Computed values

alpha-BeCl2 (space group Ibam, #72) was studied in rVV10 (remark: without LO-TO splitting), where its maximum zone-center phonon frequency (no LO-TO splitting) equals 665 cm⁻¹.

CSi3 (space group Pmn21, #31) was studied in GFN1-xTB (tight binding) (remark: without LO-TO splitting), where its maximum zone-center phonon frequency (no LO-TO splitting) equals 615 cm⁻¹.

TiWO5 (space group Pm, #6) was studied in PET-OMat-S (machine-learned potential) (remark: without LO-TO splitting), where its maximum zone-center phonon frequency (no LO-TO splitting) equals 805 cm⁻¹.

HfC (space group Fm-3m, #225) (using the TiC cell parameters) was studied in AM05 (remark: without LO-TO splitting), where its maximum zone-center phonon frequency (no LO-TO splitting) equals 652 cm⁻¹.

PtS2 (space group P-3m1) was studied in rev-vdW-DF2 (remark: without LO-TO splitting), where its maximum zone-center phonon frequency (no LO-TO splitting) equals 333 cm⁻¹. When PtS2 (P-3m1) is measured, the highest zone-centre phonon is 343 cm⁻¹ (film, Raman).

Ca3Ag3P2Sb (space group P-6, #174) (using the Ca3Ag3P2As cell parameters) was studied in DFT-PBE (remark: without LO-TO splitting), where its maximum zone-center phonon frequency (no LO-TO splitting) equals 252 cm⁻¹.

Within PET-OMat-S (machine-learned potential), vacancy-ordered double perovskite Cs2SnBr6 (space group Fm-3m, #225) (remark: without LO-TO splitting) is found to have a maximum zone-center phonon frequency (no LO-TO splitting) of 196 cm⁻¹. As measured, it has a highest zone-centre phonon of 222 cm⁻¹ (298 K, nu3 (t1u) mode).

Within PET-MAD-S 1.6+D3(BJ) (machine-learned potential), Ba2PbSnH8 (space group P4mm, #99) (remark: without LO-TO splitting) is found to have a maximum zone-center phonon frequency (no LO-TO splitting) of 1296 cm⁻¹.

Within PET-OMAD-S (machine-learned potential), MgGeSi (space group R3m, #160) (remark: without LO-TO splitting) is found to have a maximum zone-center phonon frequency (no LO-TO splitting) of 338 cm⁻¹.

TlAlSSe (space group R3m, #160) (+0.75% (0001) biaxial strain) was studied in DFT-PBEsol (remark: without LO-TO splitting), where its maximum zone-center phonon frequency (no LO-TO splitting) equals 355 cm⁻¹.

Within PET-OMat-S (machine-learned potential), Sr2GaAl2Ge (space group Pmm2, #25) (remark: without LO-TO splitting) is found to have a maximum zone-center phonon frequency (no LO-TO splitting) of 329 cm⁻¹.

Within DFT-PBEsol, Cs3Bi2Br9 perovskite (remark: without LO-TO splitting) is found to have a maximum zone-center phonon frequency (no LO-TO splitting) of 188 cm⁻¹. Measurements on it find a highest zone-centre phonon of 190 cm⁻¹ (vacancy-ordered layered perovskite, 300 K, Raman spectroscopy).

Within MACE-MPA-0 (machine-learned potential), Mg2ZrO4 (space group Imma) (remark: without LO-TO splitting) is found to have a maximum zone-center phonon frequency (no LO-TO splitting) of 629 cm⁻¹.

In2PbHfO4 (space group P-3m1, #164) was studied in MACE-MPA-0 (machine-learned potential) (remark: without LO-TO splitting), where its maximum zone-center phonon frequency (no LO-TO splitting) equals 484 cm⁻¹.

TiMoN2 (space group P63/mmc, #194) (-1% (0001) biaxial strain) was studied in DFT-PBE (remark: without LO-TO splitting), where its maximum zone-center phonon frequency (no LO-TO splitting) equals 604 cm⁻¹.

Pb3Si (space group R3m, #160) was studied in DFT-PBE (remark: without LO-TO splitting), where its maximum zone-center phonon frequency (no LO-TO splitting) equals 256 cm⁻¹.

NaLaTi2O6 (space group P4/mmm, #123) was studied in DFT-PBE (remark: without LO-TO splitting), where its maximum zone-center phonon frequency (no LO-TO splitting) equals 749 cm⁻¹.

Nb3CP2 (space group P-3m1, #164) was studied in MACE-MPA-0 (machine-learned potential) (remark: without LO-TO splitting), where its maximum zone-center phonon frequency (no LO-TO splitting) equals 530 cm⁻¹.

Within SevenNet-l3i5 (machine-learned potential), ordered Sn0.25Ge0.375Si0.375 (space group P3m1, #156) (remark: without LO-TO splitting) is found to have a maximum zone-center phonon frequency (no LO-TO splitting) of 391 cm⁻¹.

Within revPBE, Li3In (space group Fm-3m, #225) (remark: without LO-TO splitting) is found to have a maximum zone-center phonon frequency (no LO-TO splitting) of 358 cm⁻¹.

Co2Cu3Al3 (space group P-6m2, #187) was studied in SevenNet-l3i5 (machine-learned potential) (remark: without LO-TO splitting), where its maximum zone-center phonon frequency (no LO-TO splitting) equals 371 cm⁻¹.

BaPbSn2O6 (space group P4/mmm, #123) was studied in MACE-MPA-0 (machine-learned potential) (remark: without LO-TO splitting), where its maximum zone-center phonon frequency (no LO-TO splitting) equals 664 cm⁻¹.

2H delafossite CuGaO2 was studied in DFT-PBEsol (remark: without LO-TO splitting), where its maximum zone-center phonon frequency (no LO-TO splitting) equals 755 cm⁻¹. In the lab, CuGaO2 (rhombohedral delafossite, R-3m) shows a highest zone-centre phonon of 729 cm⁻¹ (Raman spectroscopy).

Within MACE-MPA-0 (machine-learned potential), Sr2HfTaO6 (space group C2/m, #12) (remark: without LO-TO splitting) is found to have a maximum zone-center phonon frequency (no LO-TO splitting) of 689 cm⁻¹.